| crystal | space group | functional | result | experiment |
|---|---|---|---|---|
| VMoBe4 | F-43m | r2SCAN | net magnetic moment μ 0.0 μB per atom | - |
| Tl2BaTe2 | R-3m | optB88-vdW | calculated lowest direct bandgap 1.64 eV | - |
| tetragonal ZrCr₄P₂ | P4₂/mnm, tetragonal | r2SCAN | mean atomic volume 14 Å³ per atom | - |
| monoclinic LuYCl₆ | Cc, monoclinic | r²SCAN+rVV10 | mean atomic volume 29 Å³ per atom | - |
| monoclinic NdSbO₄ | P2₁/c, monoclinic | r2SCAN | formation enthalpy -2.6 eV/atom | - |
| tetragonal CuAlBr₄ | P4̄2c, tetragonal | r2SCAN | formation enthalpy -1.0 eV/atom | - |
| rhombohedral NaVI₃ | R3̄, rhombohedral | r2SCAN | net magnetic moment μ 0.6 μB per atom | - |
| B2 ZrPt | - | r2SCAN | density 12.74 g/cm³; energy of cohesion 6.66 eV/atom; DOS at EF 0.945 per eV per atom | - |
| rhombohedral Gd₃O₄F | R3̄m, rhombohedral | r2SCAN | formation enthalpy -3.8 eV/atom | - |
| KMg4As3 | R-3m | HSE06 | calculated band gap 1.6 eV | - |
| monoclinic PbSnS₂ | P2₁/m, monoclinic | r²SCAN+rVV10 | mean atomic volume 25 Å³ per atom | - |
| cubic Sr₃BiN | Pm3̄m, cubic | HSE06 | calculated lowest direct bandgap 0.92 eV | band gap 0.89 eV (powder, diffuse reflectance) |
| vacancy-ordered double perovskite Cs₂PdBr₆ | - | r2SCAN | electronic dielectric permittivity εel (r2SCAN meta-GGA) 4.09 | - |
| Na3NbO4 | P21 | r2SCAN | density 3.23 g/cm³; ΔE vs. competing phases 77 meV atom⁻¹; energy of cohesion 4.99 eV/atom | Na3NbO4 (form A, monoclinic, C2/m): density 3.84 g/cm³ (X-ray density, Z = 8, X-ray powder diffraction) |
| Cd3BeS4 | P-43m | r²SCANh | calculated lowest direct bandgap 2.69 eV; density 3.41 g/cm³; ΔE vs. competing phases 188 meV atom⁻¹ | - |
| monoclinic Fe₂O₃ | C2/m, monoclinic | r²SCAN+U | density 4.82 g/cm³ | Fe2O3 (hexagonal, R-3c): density 5.25 g/cm³ (298 K) |